rhombohedral FeF3 (R-3c): calculated and measured properties

Curie-Weiss temperature. Calculations give -566 K with r2SCAN+U and -566 K with r2SCAN+U fit to orders. In the lab it is -610 K (rhombohedral, single crystal).

Density. Calculations give 3.87 g/cm³ with r2SCAN+U+rVV10, 3.66 g/cm³ with r2SCAN+U, 3.65 g/cm³ with r2SCAN, 3.28 g/cm³ with PBE, 3.3 g/cm³ with PBE+U, 3.88 g/cm³ with r2SCAN+rVV10, 3.577 g/cm³ with PBEsol, 3.67 g/cm³ with r2SCANh and 3.36 g/cm³ with HSE06. In the lab it is 3.52 g/cm³ (D0_12) and 3.5 g/cm³.

Néel temperature. Calculations give 376 K with r2SCAN+U fit to orders, Monte Carlo and 376 K with r2SCAN+U. In the lab it is 363 K (FeF3 type), 364.8 K, 365 K (α, rhombohedral) and 363.11 K (rhombohedral, Mossbauer).

Formation energy. Calculations give -2.641 eV/atom with r2SCAN+rVV10, -2.638 eV/atom with r2SCAN+U, -2.653 eV/atom with PBE+U, -2.695 eV/atom with HSE06, -2.622 eV/atom with r2SCAN, -2.635 eV/atom with r2SCAN+U+rVV10, -2.775 eV/atom with r2SCANh and -2.194 eV/atom with PBE. Measurements give -1041.8 kJ/mol, or -2.6994 eV/atom (formation enthalpy, D0_12, 298 K).

Volume. Calculations give 12.09 Å³/atom with r2SCAN+U+rVV10, 12.82 Å³/atom with r2SCAN, 12.11 Å³/atom with PBEsol+U, 14.68 Å³/atom with MACE-MPA-0 (machine-learned potential), 12.05 Å³/atom with r2SCAN+rVV10, 13.97 Å³/atom with SevenNet-l3i5 (machine-learned potential), 12.97 Å³/atom with PBEsol, 12.81 Å³/atom with r2SCAN+U, 12.77 Å³/atom with r2SCANh, 14.27 Å³/atom with PBE, 13.7 Å³/atom with PET-OMat-S (machine-learned potential), 13.94 Å³/atom with HSE06, 14.21 Å³/atom with PBE+U and 11.33 Å³/atom with LDA. Measurements give 12.98 Å³/atom (diffraction).

Cohesive energy. Calculations give 4.45 eV/atom with r2SCAN, 4.29 eV/atom with PBE and 4.54 eV/atom with r2SCAN+rVV10. In the lab it is 4.25 eV per atom (heats of formation).

Lattice constant a. Calculations give 5.174 Å with PBEsol. Experiment gives 5.198 Å (VF3 type) and 5.205 Å (VF3 type).

Lattice constant c. Calculations give 13.48 Å with PBE and 13.42 Å with PBEsol. Measurements give 13.32 Å (VF3 type), 13.331 Å (VF3 type) and 13.35 Å (D0_12).

Bulk modulus. Calculations give 24 GPa with r2SCAN, 33.6 GPa with r2SCAN+U+rVV10, 24.8 GPa with r2SCAN+U and 32 GPa with r2SCAN+rVV10. In the lab it is 14 GPa (time-of-flight neutron powder diffraction to 8.28 GPa) and 12 GPa (powder, high-pressure energy-dispersive X-ray diffraction).